Computed values

We ran DFT-LDA on AlBP2 (space group R3m) and found that its average volume per atom is 15.7 Å3/atom.

We ran GGA-PBEsol on AlB2-type VB<sub>2</sub> (space group P6/mmm) and found that its lattice parameter along the a axis is 2.981 Å, its c-axis length is 2.988 Å, its ρ<sub>calc</sub> is 5.242 g cm⁻³ and its mean nearest-neighbour distance is 1.907 Å. Experiment gives it a = 3.01, c = 3.07 Å (C32) and a density of 5.1 g/cm³ (hexagonal, X-ray).

We ran r²SCAN on YAl<sub>2</sub>Si<sub>2</sub> (space group P-3m1) and found that its e-ph resistivity at 300 K (I ∥ ab) is 10.59 uOhm cm, its phonon-limited resistivity along the c axis at 300 K is 114.5 uOhm cm and its electron-phonon mass enhancement parameter λ is 0.275.

When ordered Mg<sub>0.5</sub>Zn<sub>0.5</sub>S<sub>0.5</sub>Se<sub>0.5</sub> (space group P3m1) (6 GPa) is calculated with LDA (VWN), the average electron effective mass is 0.18 m₀.

When K2SrC2O6 (space group R-3m) is calculated with WC, the calculated minimum direct band gap is 4.012 eV.

We ran GGA-PBEsol on δ-HfN ((001) plane strained biaxially by +1%) and found that its in-plane ρλ product is 6.631 10⁻¹⁶ Ω m², its ρλ along the c-axis is 6.516 10⁻¹⁶ Ω m², its strain energy E<sub>s</sub> is 4.684 meV per atom and its ⟨σ<sub>∥</sub>⟩ (tension positive) is 6.460 GPa.

When WMoGeSi (space group P3m1) is calculated with GGA-PBEsol, the formation energy is -0.12 eV atom⁻¹.

We ran r²SCAN on WNbC<sub>2</sub> (space group P-6m2) and found that its D(E) averaged from about 0.2 eV below to about 0.2 eV above E<sub>F</sub> is 0.492 states/eV per atom, its Fermi velocity averaged over the Fermi surface is 3.796 10⁵ m/s, its ħω_p (directional average) is 4.489 eV, its intraband plasma energy for polarisation parallel to the basal plane is 5.229 eV, its Drude ħω_p (c-axis component) is 2.405 eV and its orientationally averaged ρλ figure of merit is 11.03 10⁻¹⁶ Ω m².

When NiCuAl<sub>3</sub> (space group P3m1) is calculated with r²SCAN, the average volume per atom is 14.0 Å3/atom.

When AgCu<sub>2</sub>Al (space group P-6m2) is calculated with r²SCAN, the average volume per atom is 16.0 Å3/atom.

We ran GGA-PBEsol on antifluorite Li<sub>2</sub>Se (space group Fm-3m) ((111) plane strained biaxially by +2%) and found that its strain energy E<sub>s</sub> is 3.077 meV per atom and its ⟨σ<sub>∥</sub>⟩ (tension positive) is 1.506 GPa.

When LiBC (space group P6<sub>3</sub>/mmc) is calculated with CHGNet 0.3.0 (machine-learned potential), the average volume per atom is 7.8 Å3/atom.

We ran AM05 on MoAg (space group P4/nmm) and found that its average volume per atom is 16.3 Å3/atom.

We ran PBE+D3(BJ) on ordered Ga<sub>0.5</sub>Al<sub>0.5</sub>P<sub>0.5</sub>Sb<sub>0.5</sub> (space group Pmm2) and found that its average electron effective mass is 0.15 m₀.

We ran optB88-vdW on BaAu<sub>2</sub> (space group P6/mmm) ((10-10) plane strained biaxially by +1%) and found that its D(E) averaged from about 0.2 eV below to about 0.2 eV above E<sub>F</sub> is 0.323 states/eV per atom, its Fermi velocity averaged over the Fermi surface is 6.206 10⁵ m/s, its strain energy E<sub>s</sub> is 0.783 meV per atom and its ⟨σ<sub>∥</sub>⟩ (tension positive) is 0.520 GPa.

We ran r²SCAN on NaCl-type ScSe (+0.75% [110] uniaxial strain) and found that its D(E) averaged from about 0.2 eV below to about 0.2 eV above E<sub>F</sub> is 0.604 states/eV per atom, its Fermi velocity averaged over the Fermi surface is 6.593 10⁵ m/s, its ħω_p (directional average) is 5.971 eV, its orientationally averaged ρλ figure of merit is 9.677 10⁻¹⁶ Ω m², its strain energy E<sub>s</sub> is 0.356 meV per atom and its stress along the uniaxial loading direction (positive for tension) is 0.692 GPa.

We ran PET-OMat-S (machine-learned potential) on β-NaN<sub>3</sub> (3 GPa) and found that its softest optical mode frequency at q = 0 (negative if unstable) is 141.0 cm-1.

We ran GGA-PBEsol on AgZnP (space group F-43m) and found that its formation energy is 0.03 eV atom⁻¹.

We ran GGA-PBE on ZrVB<sub>2</sub> (space group P4/mmm) (using the ZrVC<sub>2</sub> cell parameters) and found that its D(E) averaged from about 0.2 eV below to about 0.2 eV above E<sub>F</sub> is 0.348 states/eV per atom and its Fermi velocity averaged over the Fermi surface is 6.586 10⁵ m/s.

When Nb<sub>2</sub>W<sub>2</sub>CN (space group P4mm) is calculated with GGA-PBEsol, the softest optical mode frequency at q = 0 (negative if unstable) is 125.3 cm-1, the e-ph resistivity at 300 K (I ∥ ab) is 19.14 uOhm cm, the phonon-limited resistivity along the c axis at 300 K is 33.70 uOhm cm, the electron-phonon mass enhancement parameter λ is 0.531 and the electron MFP at 300 K is 6.781 nm.

We ran GGA-PBEsol on wurtzite ZnO (space group P63mc) (-1% biaxial strain in the (0001) plane) and found that its lattice parameter along the a axis is 3.199 Å, its c-axis length is 5.268 Å, its ρ<sub>calc</sub> is 5.788 g cm⁻³, its mean nearest-neighbour distance is 1.963 Å, its shortest bond length from O to its first coordination sphere is 1.963 Å and its longest O bond length in the first coordination shell is 1.969 Å. As measured, unstrained ZnO (P63mc) has a = 3.25, c = 5.206 Å. As measured, unstrained ZnO (zincite, P63mc) has a density of 5.6 g/cm³ (synthetic).

When A7 Sb is calculated with GGA-PBEsol, the average volume per atom is 29.9 Å3/atom. Experimentally, Sb (R-3m) has a volume of 29.99 Å³/atom (78 K, diffraction).

When Co<sub>2</sub>HfSi<sub>2</sub> (space group I4/mmm) is calculated with PET-OMAD-S (machine-learned potential), the incompressibility is 189 GPa.

We ran GGA-PBEsol on RbLaO2 (space group R-3m) (on the lattice of KLaO2) and found that its mean nearest-neighbour distance is 2.536 Å and its avg. NN distance at the Rb site (6 neighbors) is 2.879 Å.